C14 Laves phase Fe2Nb, -4.5% biaxial strain parallel to (0001) by TPSS (remark: doubtful) => net magnetization 0.24 μ_B/atom
Cr3CoAs4 (space group P2/m) by revPBE => net magnetization 0.91 μ_B/atom
trigonal Ga4Te2SeS (space group P3m1), -2.4% axial strain along [11-20] at fixed cross-section by PBE+D3(BJ) => E_strain 4.380 meV atom⁻¹, tension-positive uniaxial stress -2.147 GPa
orthorhombic Sn2C (space group Imma) by DFT (PBEsol) => crystal density 6.787 g/cm3, mean distance to the closest neighbouring atom 2.075 Å, lattice parameter a 2.806 Å, unit cell dimension b 13.79 Å, cell parameter along the c axis 6.310 Å, Sn-site bond distance averaged over the first neighbor shell 2.332 Å
rhombohedral Zn4MgS4Se (space group R3m), +0.75% biaxial strain parallel to (10-10) by DFT (PBEsol) => electron effective mass m* 0.16 mₑ
GeSiCSn (space group P3m1) by DFT (LDA) => near-Fermi-level density of states (DOS, window half-width ≈ 0.4 eV) 0.290 states/eV per atom
tetragonal SnZrPb2O6 (space group P4/mmm) by DFT (PBE) => electron effective mass m* 0.30 mₑ
monoclinic ordered WSe0.25S1.75 (space group Cm), -2.4% biaxial strain parallel to (100) by HSE06@PBE => theoretical direct gap E_g,dir 1.800 eV
NdIrAuSi3 (space group P-6m2) by DFT (PBEsol) => net magnetization 0.56 μ_B/atom
hexagonal NbVC2 (space group P-6m2), -1% biaxial strain parallel to (0001) by PET-OMat-S (machine-learned potential) => E_strain 1.980 meV atom⁻¹, average in-plane stress (tensile positive) -3.475 GPa
tetragonal Sn3Sb5 (space group P4mm) by PET-MAD-S 1.6 (machine-learned potential) => volume per atom 30.6 Å3/atom
rhombohedral NiCo3Si4 (space group R3), +1.5% biaxial strain parallel to (0001) by WC => volume per atom 11.0 Å3/atom
rhombohedral Co6Nb7 (space group R-3m), +1.5% biaxial strain parallel to (0001) by PET-MAD-S 1.6 (machine-learned potential) => E_strain 6.399 meV atom⁻¹, average in-plane stress (tensile positive) 4.734 GPa
orthorhombic CaSr2F6 (space group Immm), +3.6% biaxial strain in (001), no Poisson relaxation by DFT (PBEsol) => mean distance to the closest neighbouring atom 2.445 Å, distance from fluorine to the closest atom in its first coordination shell 2.402 Å, maximum first-shell bond length around fluorine 3.090 Å
rhombohedral Zn3SrO4 (space group R-3m) by SevenNet-l3i5+D3(BJ) (machine-learned potential) => elastic stiffness constant C44 50.08 GPa
orthorhombic NbScLa2 (space group Pmm2) by vdW-DF-cx => E_form 0.40 eV per atom
orthorhombic MoVTi2N2 (space group Imm2), +1% axial strain in the [010] direction by DFT (r2SCAN) => theoretical band gap E_g 0.00 eV
antiperovskite InSc3B, at 6 gigapascals by WC => theoretical band gap E_g 0.00 eV
tetragonal Mo2Ti (space group I4/mmm) by DFT (PBE) => resistivity–mean free path product in the basal plane 6.219 10⁻¹⁶ Ω m², ρ_0 × λ (∥ c) 14.68 10⁻¹⁶ Ω m², Poisson's ratio (Hill) 0.306, polycrystalline P-wave velocity 6.090 km/s, polycrystalline shear wave velocity 3.222 km/s, elastic-constant Debye temperature T_D 426.8 K
monoclinic ordered Ga0.5Al0.5P (space group Cm), +1.2% axial strain in the [010] direction by PBEsol+D3 => volume per atom 20.4 Å3/atom
trigonal Re2SSe2Te (space group P3m1) by DFT (LDA) => near-Fermi-level density of states (DOS, window half-width ≈ 0.2 eV) 0.742 states/eV per atom
MoTi3Ge4 (space group R3), on the lattice of MoMn3Ge4 by DFT (PBEsol) => near-Fermi-level density of states (DOS, window half-width ≈ 0.2 eV) 0.659 states/eV per atom
SiO2 (space group I41/amd), -2.4% uniaxial strain along [100], other dimensions held by BKS (force field) => minimum optical phonon frequency ω_min at the Γ point (imaginary modes negative) 390.9 1/cm
cubic perovskite CsGeI3 by r2SCAN+rVV10 (remark: doubtful: differences from other cells or methods may come from unequal k-meshes, smearings or other settings) => theoretical direct gap E_g,dir 0.635 eV; vs experiment: CsGeI3 (R3m): band gap 1.6 eV
monoclinic WHfO5 (space group Pm) by DFT (PBE) => mean distance d_avg of the 5 nearest atoms from the Hf site 2.069 Å
trigonal Si7C (space group P3m1), +1.6% axial strain in the [11-20] direction by DFT (PBE) => lattice parameter a 3.679 Å, cell parameter along the c axis 12.19 Å, crystal density 2.400 g/cm3, mean distance to the closest neighbouring atom 2.189 Å, distance from carbon to the closest atom in its first coordination shell 1.917 Å, maximum first-shell bond length around carbon 1.917 Å
monoclinic SnSSe (space group P21/m), +1.6% biaxial strain parallel to (100) by PBE+D3(BJ) => lattice parameter a 5.809 Å, unit cell dimension b 3.818 Å, cell parameter along the c axis 6.596 Å, crystal density 5.216 g/cm3, mean distance to the closest neighbouring atom 2.647 Å, distance from tin to the closest atom in its first coordination shell 2.604 Å
monoclinic Fe3Se4 (space group C2/m), in the ferromagnetic phase by DFT (PBEsol) => unit cell dimension b 3.431 Å, cell parameter along the c axis 5.920 Å, crystal density 7.525 g/cm3, mean distance to the closest neighbouring atom 2.345 Å, interaxial angle β in the conventional cell 117.0 °; vs experiment: Fe3Se4 (C2/m): b = 3.53 Å (diffraction, on the paper's own axes); Fe3Se4 (monoclinic, pseudo NiAs type, C2/m): density 6.52 g/cm³ (powder, 293 K, X-ray density from cell, neutron diffraction)
A15 Cr3Si by DFT (r2SCAN) => total density of states (TDOS) at E_F 0.651 states/eV per atom, modulus of rigidity (Hill average) 171.2 GPa, E_Hill 423.7 GPa, elastic stiffness constant C11 528.1 GPa, elastic stiffness constant C12 138.7 GPa, elastic stiffness constant C44 157.2 GPa; vs experiment: shear modulus 137 GPa, Young's modulus 350 GPa, C11 416 GPa, C12 98.7 GPa, C44 128.7 GPa (single crystal, ultrasonic wave speeds)
cubic Ag2Se (space group Pn-3m), at 0.5 gigapascals by PBEsol+D3(BJ) => volume per atom 27.8 Å3/atom; vs experiment: Ag2Se (P212121) at ambient pressure: volume 19.80 Å³/atom (diffraction)
hexagonal ZnCu6Ge (space group P-6m2), +0.8% biaxial strain parallel to (0001) by DFT (PBEsol) => lattice parameter a 5.199 Å, cell parameter along the c axis 4.167 Å, crystal density 8.841 g/cm3, mean distance to the closest neighbouring atom 2.564 Å, distance from germanium to the closest atom in its first coordination shell 2.578 Å, maximum first-shell bond length around germanium 2.599 Å
trigonal ordered In0.5Ga0.5As (space group P3m1) by PET-MAD-S 1.6 (machine-learned potential) => minimum optical phonon frequency ω_min at the Γ point (imaginary modes negative) 54.01 1/cm